| Formula | Space group | System | Theory | Calculated E_gap [eV] | experiment |
|---|---|---|---|---|---|
| orthorhombic YMoB4 | Pbam | - | DFT-HSE06 | 0.52 | band gap = 0.28 eV (resistivity vs temperature) |
| orthorhombic Mg3HgSe4 | Pmn2_1 | - | r2SCAN+rVV10 | 2.09 | - |
| triclinic Lu17Al15O48 | P-1 | - | DFT-HSE06 | 7.40 | - |
| monoclinic RhBO3 | P2_1/m | - | DFT-HSE06 | 2.31 | - |
| hexagonal Co5Ni2Sn6Sb | P6/mmm | no spin | DFT-r2SCAN | 0.00 | - |
| monoclinic phosphorus trioxide (P2O3) | P2_1 | - | HSE06+D3 | 1.85 | - |
| RbMgSb | P4/nmm | - | DFT-r2SCAN | 1.51 | - |
| tetragonal zinc cyanamide (ZnCN2) | P4_122 | - | DFT-HSE06 | 3.53 | ZnCN2 (I-42d): band gap = 4.32 eV (indirect gap) |
| monoclinic As2TeSe2 | C2/m | - | G0W0 with spin-orbit coupling | 0.98 | As2TeSe2 (amorphous): optical gap = 1.0 eV (298 K, photon energy where absorption coefficient is about 8 cm-1, optical transmission) |
| rhombohedral Mn3FeCo4Sb2 | R-3m | - | DFT-r2SCAN | 0.00 | - |
| orthorhombic La2WN4 | Aea2 | - | DFT-HSE06 | 1.69 | - |
| Na16Si7O20(O2)2 | P1 | - | DFT-HSE06 | 4.15 | - |
| orthorhombic AlPoI | Pnma | - | G0W0 with spin-orbit coupling | 2.74 | - |
| triclinic Na8Mg2In4SnGeTeSe4S11 | P1 | - | DFT-HSE06 | 2.53 | - |
| half-Heusler ScPdSb | F-43m | - | DFT-HSE06 | 0.47 | band gap = 0.23 eV |
| Ba4V2O8Te | Cc | - | DFT-r2SCAN | 2.56 | - |
| orthorhombic Zn5S3F4 | C222_1 | - | DD-r2SCANH with spin-orbit coupling | 4.42 | - |
| monoclinic Tl2WO6 | P2_1/c | - | DFT-HSE06 | 2.70 | - |
| RbAcTe2 | R-3m | - | DFT-HSE06 | 2.60 | - |
| MgTa2O6 | P-31m | - | DD-RSH-CAM with spin-orbit coupling | 6.42 | MgTa2O6 (P42/mnm): band gap = 4.28 eV (absorption edge in optical transmission) |
| rhombohedral HgCd4Te5 | R3m | - | G0W0 with spin-orbit coupling | 0.86 | HgCd4Te5 (alloy, F-43m): band gap = 1.05 eV (300 K, optical transmission) |
| triclinic Cd23PtSe24 | P-1 | - | DFT-HSE06 | 1.03 | - |
| GaSb3S6 | P21/m | - | G0W0 with spin-orbit coupling | 1.89 | - |
| hexagonal BaNb3O6 | P6_322 | - | DFT-r2SCAN | 0.00 | - |